Computed values

* Fe2 O3 [C2/m]: r2SCAN+U computed E<sub>g</sub>^dir 2.31 eV [experiment: Fe2 O3 (corundum, R-3c): smallest direct gap 2.58 eV (photoelectrochemical spectral response)]
* Br2 Cr1 Mn1 S1 [Cm]: r2SCAN+rVV10 maximum local magnetic moment 4.35 μ_B, saturation magnetic polarisation J<sub>s</sub> 0.00 T, magnetic energy difference ΔE = E<sub>other</sub> − E<sub>FM</sub> (lowest-energy other order) -33.3 meV per magnetic atom
* Co4 O5 Zn1 [I-4m2], transition: Néel: PBE+U linear response, Monte Carlo Néel point calculated by the linear-response method 62 K
* low clinoenstatite MgSiO<sub>3</sub>: r2SCAN0 computed E<sub>g</sub>^dir 8.11 eV, ρ 3.27 g cm⁻³, energy relative to competing phases -6 meV atom⁻¹ [experiment: density 3.192 g/cm³ (monoclinic pyroxene (clinoenstatite)); MgSiO3 (enstatite, Pbca): band gap 8.8 eV (300 K, normal-incidence specular reflectance)]
* Ca2MnVO6 [P21/c]: r²SCAN ρ 4.50 g cm⁻³, energy relative to competing phases 47 meV atom⁻¹, crystal binding energy relative to isolated atoms 5.74 eV per atom, DOS at E<sub>F</sub> 0.26 per eV per atom
* Co1 Cr1 O4 [Cmcm]: GGA-PBE atomic volume 11.9 Å^3/atom [experiment: volume 11.92 Å³/atom (diffraction)]
* Cl6 Li1 Tl2 Y1 [Fm-3m]: HSE magnetization M 0.00 μ_B/atom
* tetragonal ZrO<sub>2</sub>: GGA-PBE modulus of rigidity 47 GPa, E 129 GPa [experiment: Young's modulus 200 GPa (tetragonal (Y-TZP), ceramic, yttria-stabilised); ZrO2 (monoclinic, P21/c): shear modulus 96 GPa (polycrystal, 298 K)]
* Ca1 Ni2 Si2 [I4/mmm]: GGA-PBE ρ 4.59 g cm⁻³, energy relative to competing phases -73 meV atom⁻¹, crystal binding energy relative to isolated atoms 4.75 eV per atom, DOS at E<sub>F</sub> 0.58 per eV per atom
* wurtzite-derived Zn<sub>3</sub>MoN<sub>4</sub>: GGA-PBE formation energy -0.19 eV per atom
* Br1 Nd1 S1 [P2<sub>1</sub>/c]: r²SCAN ρ 4.96 g cm⁻³, energy relative to competing phases -16 meV atom⁻¹ [experiment: density 5.1 g/cm³ (monoclinic, X-ray density)]
* Lu2B3C5 [Amm2]: r²SCAN atomic volume 9.5 Å^3/atom